Calculated properties

Calculations on a neutral Al vacancy in wurtzite AlN (P63mc) (48-atom cell) with HSE06@PBE yield a computed largest energy gap near the Fermi level of 3.306 eV, a computed energy of the lowest unoccupied state relative to the highest occupied state of 1.345 eV, a total spin moment per cell of 3 Bohr magnetons and a maximum site-projected spin moment of 0.223 Bohr magnetons. When undoped AlN (wurtzite, P63mc) is measured, the band gap is 6.2 eV (298 K).
Calculations on neutral B_{Al} in AlBN₂ (No. 156) (periodic cell with 36 atoms) with HSE06@PBE yield a computed largest energy gap near the Fermi level of 5.605 eV and a computed energy of the lowest unoccupied state relative to the highest occupied state of 5.605 eV.
Calculations on N_{O} (site 1 of 2) in SiCO₄ (No. 20) (N doping level: 6.25%) with DFT-PBE yield a computed largest energy gap near the Fermi level of 4.822 eV.
Calculations on a neutral Si interstitial in Ge5SiN8 (I-4) (28-atom cell) with TPSS yield a computed largest energy gap near the Fermi level of 1.073 eV and a computed energy of the lowest unoccupied state relative to the highest occupied state of 1.073 eV.
Calculations on neutral Mn_{Zn} in spinel zinc manganite (periodic cell with 28 atoms) with r2SCAN0 (remark: not the ground state) yield a computed largest energy gap near the Fermi level of 3.486 eV, a computed energy of the lowest unoccupied state relative to the highest occupied state of 3.486 eV, a total spin moment per cell of 37 Bohr magnetons and a maximum site-projected spin moment of 4.535 Bohr magnetons. Experiment gives ZnMn2O4 (spinel, I41/amd) a band gap of 1.7 eV (p-type).
Calculations on neutral V_{B} in cubic boron phosphide (periodic cell with 54 atoms) with PBE+D3(BJ) yield a computed largest energy gap near the Fermi level of 0.671 eV and a computed energy of the lowest unoccupied state relative to the highest occupied state of 0.000 eV. Measurements on undoped BP (F-43m) find a band gap of 2.0 eV (300 K).
Calculations on Si_{As} (site 1 of 3) in Ga₂PAs (No. 6) (1 out of 6) with DFT-r2SCAN yield a computed largest energy gap near the Fermi level of 1.190 eV and a computed energy of the lowest unoccupied state relative to the highest occupied state of 0.000 eV. In the lab, undoped GaP0.5As0.5 (alloy, F-43m) shows a band gap of 2.05 eV.
Calculations on GaAl6As7 (Cm) with HSE06@PBE yield a computed largest energy gap near the Fermi level of 1.925 eV and a computed energy of the lowest unoccupied state relative to the highest occupied state of 1.925 eV.
Calculations on a neutral Te vacancy (next to 3 Ge and 3 Sb) in a sheet of GeSb2Te4 (28-atom cell) with PBE0@PBE yield a computed largest energy gap near the Fermi level of 1.068 eV and a computed energy of the lowest unoccupied state relative to the highest occupied state of 1.068 eV.
Calculations on BiAgSeTe (No. 160) with PBE0@PBE yield a computed largest energy gap near the Fermi level of 1.424 eV and a computed energy of the lowest unoccupied state relative to the highest occupied state of 1.424 eV.
With DFT-PBE, we obtain for I substituting for Te in pyrite-type MgTe2 (Pa-3) (1 in 16) a computed largest energy gap near the Fermi level of 0.456 eV and a computed energy of the lowest unoccupied state relative to the highest occupied state of 0.322 eV.
With DFT-PBEsol, we obtain for Y_{Al} in ScGa₂AlN₄ (No. 111) (1 out of 4) a computed largest energy gap near the Fermi level of 2.234 eV and a computed energy of the lowest unoccupied state relative to the highest occupied state of 2.234 eV.
With DFT-PBE, we obtain for tin dioxide (No. 65) (-2.4% biaxial strain in the (110) plane) a computed largest energy gap near the Fermi level of 1.095 eV and a computed energy of the lowest unoccupied state relative to the highest occupied state of 1.095 eV. Experimentally, unstrained SnO2 (tetragonal, P42/mnm) has a band gap of 3.6 eV.
Calculations on β-silver selenide with B3LYP (remark: doubtful) yield a computed largest energy gap near the Fermi level of 0.428 eV and a computed energy of the lowest unoccupied state relative to the highest occupied state of 0.428 eV. In experiments on it, the band gap is 0.2 eV (polycrystal).
Calculations on Cd₃Ga₂O₆ (No. 8) with PBE0 yield a computed largest energy gap near the Fermi level of 1.583 eV and a computed energy of the lowest unoccupied state relative to the highest occupied state of 1.583 eV.
Calculations on Se substituting for P in Al4P2AsSb (P-42m) (1 in 8) with PBE+D4 yield a computed largest energy gap near the Fermi level of 0.506 eV and a computed energy of the lowest unoccupied state relative to the highest occupied state of 0.000 eV.
Calculations on As_{S} (site 4 of 4) in SrB₄S₇ (No. 31) (As doping level: 7.14%) with r2SCAN+D3(BJ) (remark: doubtful) yield a computed largest energy gap near the Fermi level of 1.142 eV.
With LDA+U, we obtain for F_{O} (site 3 of 3) in chromium trioxide (No. 40) (1 out of 24) a computed largest energy gap near the Fermi level of 1.164 eV and a computed energy of the lowest unoccupied state relative to the highest occupied state of 0.232 eV. In experiments on undoped CrO3 (Ama2), the optical gap is 2.0 eV (crystalline).
With AM05, we obtain for neutral V_{B} (next to 4 P) in B₃P₂As (No. 119) (periodic cell with 30 atoms) a computed largest energy gap near the Fermi level of 0.631 eV and a computed energy of the lowest unoccupied state relative to the highest occupied state of 0.000 eV.
With RPBE, we obtain for neutral V_{P} (4-fold site) in copper diphosphide (No. 14) (periodic cell with 24 atoms) a computed largest energy gap near the Fermi level of 0.307 eV and a computed energy of the lowest unoccupied state relative to the highest occupied state of 0.000 eV. In the lab, undoped CuP2 (P21/c) shows a band gap of 1.51 eV (optical absorption edge at room temperature).
With HSE06+D3(BJ), we obtain for MgCdSn2O6 (Cm) a computed largest energy gap near the Fermi level of 2.687 eV and a computed energy of the lowest unoccupied state relative to the highest occupied state of 2.687 eV.
Calculations on Zr_{Nb} (site 2 of 2) in LaYNb₂O₈ (No. 5) (Zr doping level: 25%) with DFT-r2SCAN yield a computed largest energy gap near the Fermi level of 3.998 eV and a computed energy of the lowest unoccupied state relative to the highest occupied state of 0.000 eV.
With PBE+U, we obtain for neutral V_{F} in cesium hexafluoromanganate(IV) (No. 225) (periodic cell with 36 atoms) a computed largest energy gap near the Fermi level of 1.893 eV and a computed energy of the lowest unoccupied state relative to the highest occupied state of 1.893 eV.
Calculations on neutral V_{Al} in MgAl₂S₂Se₂ (No. 109) (periodic cell with 28 atoms) with DFT-PBEsol yield a computed largest energy gap near the Fermi level of 1.459 eV and a computed energy of the lowest unoccupied state relative to the highest occupied state of 0.000 eV.